DFT results

When GaLaO3 (Pnma) is measured, the band gap is 4.4 eV.
Q: What does QSGW with the vertex give for orthorhombic perovskite GaLaO3 (using the r²SCAN-relaxed structure)?
A: The calculated band gap is 6.91 eV.

Experimentally, EuS (Fm-3m) has an optical gap of 1.65 eV (298 K, absorption threshold, optical absorption).
Q: What does optB86b-vdW give for rock-salt EuS?
A: The calculated band gap is 0.00 eV.